{"formula": "ordered Mg0.5Hg1.5La", "sg": "No. 123", "xc": "r2SCAN+D3(BJ)", "average volume per atom [A^3/atom]": 25.4}
{"formula": "GaAl2N2P", "sg": "No. 8", "xc": "r2SCAN", "average volume per atom [A^3/atom]": 13.7}
{"formula": "Sr2Pd2Ag", "sg": "C2/m", "xc": "AM05", "average volume per atom [A^3/atom]": 23.6}
{"formula": "HfZrCB", "sg": "No. 123", "xc": "r2SCAN", "average volume per atom [A^3/atom]": 13.5}
{"formula": "orthorhombic tridymite (SiO2)", "sg": "C2221", "case": "-3% uniaxial strain along [001]", "experiment": "unstrained SiO2 (C2221): volume 15.08 Å³/atom (diffraction)", "xc": "r2SCAN", "average volume per atom [A^3/atom]": 14.4}
{"formula": "ZrSi2-type HfGe2", "case": "+2% uniaxial deformation along [001]", "experiment": "unstrained HfGe2 (Cmcm): volume 18.03 Å³/atom (diffraction)", "xc": "rev-vdW-DF2", "average volume per atom [A^3/atom]": 18.5}
{"formula": "Fr2WOCl5", "sg": "No. 107", "case": "+2% equibiaxial strain in (001)", "xc": "HSE12", "average volume per atom [A^3/atom]": 33.3}
{"formula": "BaLaCuO4", "sg": "No. 107", "xc": "MACE-MPA-0 (machine-learned potential)", "average volume per atom [A^3/atom]": 14.7}
{"formula": "MoPt2Au", "sg": "P4/mmm", "xc": "OFR2", "average volume per atom [A^3/atom]": 15.6}
{"formula": "CoPtSi4", "sg": "No. 123", "case": "at 6 gigapascals", "xc": "BLYP", "average volume per atom [A^3/atom]": 14.9}
{"formula": "ordered Cd0.4Hg0.6S0.6Se0.4", "sg": "No. 44", "case": "+2.4% equibiaxial strain in (001)", "xc": "PBEsol", "average volume per atom [A^3/atom]": 26.7}
{"formula": "Zr2NbIr", "sg": "No. 40", "xc": "r2SCAN", "average volume per atom [A^3/atom]": 18.8}
{"formula": "Ba2OTe", "sg": "P4/nmm", "experiment": "volume 31.49 Å³/atom (200 K, diffraction)", "xc": "r2SCAN-L", "average volume per atom [A^3/atom]": 32.0}
{"formula": "NiAs-type MgO", "experiment": "MgO (Fm-3m): volume 9.35 Å³/atom (300 K, diffraction)", "xc": "LDA", "average volume per atom [A^3/atom]": 9.2}
{"formula": "chalcopyrite ZnSiP2", "case": "-0.8% uniaxial deformation along [100]", "xc": "HSE06", "average volume per atom [A^3/atom]": 19.0}
{"formula": "CaInGeH", "sg": "No. 156", "xc": "PBEsol", "average volume per atom [A^3/atom]": 19.6}